First-principles data

When YCoAl2 (space group Cmcm) (same cell size and shape as YCoIn2) is calculated with MACE-MPA-0 (machine-learned potential), the lowest optical phonon at the zone centre (negative if imaginary) is 88.20 cm⁻¹.
When Nb6Mo4CoRu (space group I4/mmm) is calculated with DFT-LDA, the calculated band gap is 0.00 eV.
When ScSb2S4Br (space group C2/m) is calculated with PET-MAD-S 1.6 (machine-learned potential), the shear modulus (Hill average) is 20.43 GPa, the Young's modulus (Hill average) is 50.72 GPa, the Poisson's ratio (Hill average) is 0.241, the longitudinal speed of sound in a polycrystal is 3.759 km/s, the transverse speed of sound in a polycrystal is 2.196 km/s and the elastic Debye temperature is 250.2 K.
When NaAlTe2 (space group C2) is calculated with DFT (r2SCAN) (remark: without LO-TO splitting), the highest zone-center phonon frequency is 360 cm-1.
We ran hybrid DFT (HSE06) on PtNi7 (space group Fm-3m) and found that its calculated band gap is 0.00 eV.
When NaLiMgTe2 (space group P3m1) is calculated with vdW-DF2, the volume is 30.2 Å³/atom.
When CaLa2ZrO6 (space group R3) (same cell size and shape as SrLa2ZrO6) is calculated with DD-RSH-CAM, the calculated band gap is 7.13 eV.
We ran PET-OMAD-S (machine-learned potential) on MgLa2GeO6 (space group R-3) (+3% uniaxial strain along [11-20], other dimensions held) and found that its energy relative to the unstrained cell is 6.591 meV/atom and its uniaxial stress, positive in tension is 5.929 GPa.
Experiment gives GaSe (R3m) a highest zone-centre phonon of 307.4 cm⁻¹ (γ, single crystal, 298 K, A1 mode, Raman scattering). We ran r2SCAN+D3(BJ) on gamma-gallium selenide (remark: without LO-TO splitting) and found that its highest zone-center phonon frequency is 310 cm-1.
We ran DFT (PBEsol) on tetragonal scheelite bismuth vanadate (uniaxial strain ∥ [001]: +2%) and found that its energy relative to the unstrained cell is 1.836 meV/atom and its uniaxial stress, positive in tension is 2.302 GPa.
When Y2GeMoO8 (space group I-4) is calculated with DFT (r2SCAN), the highest zone-centre vibration of the computed cell is 881.6 cm⁻¹.
When Nb2TiSiC4 (space group P3m1) is calculated with PET-OMat-S (machine-learned potential), the lowest optical phonon at the zone centre (negative if imaginary) is 77.86 cm⁻¹.
We ran DFT-LDA on TaS2H (space group R3m) and found that its elastic constant C13 is 10.41 GPa, its elastic constant C33 is 44.23 GPa, its elastic constant C44 is 15.12 GPa and its Poisson's ratio (Hill average) is 0.228.
We ran DFT (PBEsol) on LiCdTeI (space group R3m) and found that its elastic Debye temperature is 140.8 K.
When MgCd2Hg2Se5 (space group I-4m2) (uniaxial strain ∥ [110]: -3.6%) is calculated with DFT (r2SCAN), the energy relative to the unstrained cell is 2.604 meV/atom and the uniaxial stress, positive in tension is -0.761 GPa.
When LaInTe2 (space group R3m) is calculated with DFT (PBEsol), the elastic constant C13 is 25.28 GPa, the elastic constant C33 is 46.81 GPa, the elastic constant C44 is 17.86 GPa, the Poisson's ratio (Hill average) is 0.313, the longitudinal speed of sound in a polycrystal is 2.842 km/s and the transverse speed of sound in a polycrystal is 1.484 km/s.
When InGeSb (space group P3m1) is calculated with SevenNet-l3i5 (machine-learned potential), the highest zone-centre vibration of the computed cell is 127.7 cm⁻¹.
We ran DFT (r2SCAN) on HgBiSb (space group P3m1) and found that its density of states within about 0.4 eV of the Fermi level is 0.283 states/eV per atom, its highest zone-centre vibration of the computed cell is 132.3 cm⁻¹ and its energy of mixing from HgSb2 and HgBi2 in the P-3m1 structure is -0.990 meV/atom.
When MgCuF4 (space group P2_1/c) is calculated with DFT (PBEsol), the largest spin moment on one atom is 0.736 μB.
When MnNi2Al3 (space group P4/mmm) is calculated with DFT-LDA, the net magnetic moment is 0.32 μB/atom.
When barium nickelate (space group P6_3mc) ((0001)-plane biaxial strain: -1%) is calculated with r2SCANh, the calculated band gap is 2.62 eV.
When InPS2Se2 (space group C2) is calculated with DD-RSH-CAM, the calculated smallest direct gap is 3.588 eV.
Measurements on SnO2 (Pbcn) find a band gap of 3.74 eV (film, optical transmission). We ran HSE12 on alpha-PbO2-type SnO2 (space group Pbcn) (+1.6% biaxial strain in the (001) plane) and found that its calculated band gap is 3.46 eV.
When Y5Ta2O12 (space group C2/m) is calculated with r2SCAN+D3(BJ)-ATM, the volume is 13.3 Å³/atom.
We ran optB88-vdW on Sr2In (space group I4/mmm) and found that its formation energy is -0.35 eV/atom.
We ran rMS-RPBEl on TlCoF6 (space group R-3) and found that its calculated band gap is 0.00 eV.
When MoRuAu (space group I4mm) is calculated with hybrid DFT (HSE06), the formation energy is 0.27 eV/atom.
We ran PBEsol on HSE06 bands+SOC on InAsS4 (space group I-4) and found that its electron mobility at 300 K (mean over directions) is 21.26 cm²/(V s), its electron mobility at 300 K (in the basal plane) is 19.84 cm²/(V s) and its electron mobility at 300 K (along c) is 24.11 cm²/(V s).
When Mo2InGaO6 (space group Pm) is calculated with SCAN, the calculated band gap is 0.00 eV.
We ran DSH on CdZn3Se2Te2 (space group R3m) and found that its calculated band gap is 1.20 eV.
We ran MACE-MPA-0 (machine-learned potential) on BaNiRhP2 (space group I-4m2) and found that its lowest optical phonon at the zone centre (negative if imaginary) is 68.85 cm⁻¹.
We ran DFT (r2SCAN) on CsInBr3 (space group Imm2) and found that its static dielectric constant is 5.1.